L12 Ga3Sc was studied in PET-OMAD-S (machine-learned potential), where its volume per atom equals 16.5 Å3/atom. Measurements on it find a volume of 17.17 Å³/atom (diffraction).
3R-CaGe2 (R-3m, #166) was studied in PBEsol, where its volume per atom equals 23.4 Å3/atom.
C (Fd-3m) (at 16 GPa) was studied in PET-OMat-S (machine-learned potential), where its volume per atom equals 5.5 Å3/atom. When C (Fd-3m) at ambient pressure is measured, the volume is 5.67 Å³/atom (313 K, diffraction).
rock-salt CTa was studied in r2SCAN, where its volume per atom equals 11.1 Å3/atom. Experimentally, it has a volume of 11.04 Å³/atom (diffraction).
AlAsB2P2 (I-4m2, #119) was studied in PBE, where its volume per atom equals 15.3 Å3/atom.
Within LDA, Li2IrGa (F-43m) is found to have a volume per atom of 12.7 Å3/atom. Experiment gives Li2IrGa (Fm-3m) a volume of 13.77 Å³/atom (diffraction).
TaNb2C3 (P-3m1) was studied in PBEsol, where its volume per atom equals 11.0 Å3/atom.
Within r2SCAN, rock-salt CaO (at 8 GPa) is found to have a volume per atom of 13.1 Å3/atom. Experimentally, CaO (Fm-3m) at ambient pressure has a volume of 13.95 Å³/atom (298 K, diffraction).
SiSn (P-6m2) (+0.75% biaxial strain in the (0001) plane) was studied in PET-OMat-S (machine-learned potential), where its volume per atom equals 28.3 Å3/atom.
AlGa3P4 (I-42m, #121) was studied in GFN1-xTB (tight binding), where its volume per atom equals 22.2 Å3/atom.
Within optB88-vdW, D022-Ga3Ti (I4/mmm, #139) is found to have a volume per atom of 16.2 Å3/atom. Measurements on it find a volume of 15.75 Å³/atom (diffraction).
Within PBEsol, delafossite AlCuO2 (R-3m, #166) (-0.5% biaxial strain in the (0001) plane) is found to have a volume per atom of 9.8 Å3/atom. Experiment gives unstrained AlCuO2 (R-3m) a volume of 10.04 Å³/atom (diffraction).
Within PET-OMAD-S (machine-learned potential), ZnAl2Se4 (I-4) is found to have a volume per atom of 23.5 Å3/atom. In the lab, ZnAl2Se4 (I-4) shows a volume of 23.58 Å³/atom (diffraction).
cubic antiperovskite Ca3NSb was studied in PBEsol, where its volume per atom equals 22.1 Å3/atom. As measured, Ca3NSb (Pm-3m) has a volume of 22.87 Å³/atom (diffraction).
Within LDA, zinc-blende InP (F-43m, #216) (+2% biaxial strain in the (111) plane) is found to have a volume per atom of 25.6 Å3/atom. In the lab, unstrained InP (F-43m) shows a volume of 25.27 Å³/atom (diffraction).
Within PBE+D3(BJ), 2H-SnS2 (P-3m1) is found to have a volume per atom of 22.5 Å3/atom.
Within r²SCAN+rVV10, epsilon-H2Ti is found to have a volume per atom of 7.1 Å3/atom. Experimentally, it has a volume of 7.25 Å³/atom (diffraction).
LaPt5 (P6/mmm, #191) was studied in r2SCAN, where its volume per atom equals 18.7 Å3/atom. Experiment gives it a volume of 18.42 Å³/atom (diffraction).
As4GaIn3 (P-4m2, #115) was studied in LDA, where its volume per atom equals 26.0 Å3/atom.
Ni2SnZr (Fm-3m, #225) was studied in LDA, where its volume per atom equals 14.6 Å3/atom. In experiments on Ni2SnZr (Fm-3m), the volume is 15.45 Å³/atom (diffraction).
Cu2MoTi (P4mm, #99) was studied in EAM (force field) (remark: doubtful: it relaxed to a cell whose proportions differ from the given one's by over 8%), where its volume per atom equals 14.6 Å3/atom.
CN2NbTi2 (I4mm, #107) was studied in r2SCAN, where its volume per atom equals 10.2 Å3/atom.
Al4PSb3 (R3m, #160) was studied in PET-OMat-S (machine-learned potential), where its volume per atom equals 27.7 Å3/atom.
cubic AsB (at 10 GPa) was studied in PBE, where its volume per atom equals 13.0 Å3/atom. In the lab, AsB (F-43m) at ambient pressure shows a volume of 13.63 Å³/atom (diffraction).
3C-CSi (F-43m, #216) (at 6 GPa) was studied in PBEsol, where its volume per atom equals 10.1 Å3/atom. In the lab, CSi (F-43m) at ambient pressure shows a volume of 10.35 Å³/atom (diffraction).
Within PET-OMAD-S (machine-learned potential), BrIn (Cmcm, #63) is found to have a volume per atom of 30.4 Å3/atom. In the lab, it shows a volume of 32.67 Å³/atom (diffraction).
Ag (Fm-3m, #225) (at 9 GPa) was studied in PET-OMAD-S (machine-learned potential), where its volume per atom equals 15.5 Å3/atom. In the lab, Ag (Fm-3m) at ambient pressure shows a volume of 17.05 Å³/atom (293 K, diffraction).
γ-GeMg2O4 (+0.75% biaxial strain in the (001) plane) was studied in PBEsol, where its volume per atom equals 10.2 Å3/atom. Measurements on unstrained GeMg2O4 (Fd-3m) find a volume of 10.01 Å³/atom (diffraction).
Within SevenNet-0 (machine-learned potential), BeMoO4 (I-4, #82) is found to have a volume per atom of 20.4 Å3/atom.
delafossite CuGaO2 (R-3m) (-1.2% biaxial strain in the (0001) plane) was studied in PET-OMat-S (machine-learned potential), where its volume per atom equals 11.2 Å3/atom. When unstrained CuGaO2 (R-3m) is measured, the volume is 11.32 Å³/atom (diffraction).
hexagonal WC (P-6m2) (+2.25% biaxial strain in the (10-10) plane) was studied in r2SCAN, where its volume per atom equals 10.8 Å3/atom. In the lab, unstrained WC (P-6m2) shows a volume of 10.38 Å³/atom (300 K, diffraction).
Within PET-MAD-S 1.6 (machine-learned potential), alpha-BeO4S (+1.2% biaxial strain in the (001) plane) is found to have a volume per atom of 11.8 Å3/atom. Experiment gives unstrained BeO4S (I-4) a volume of 11.59 Å³/atom (diffraction).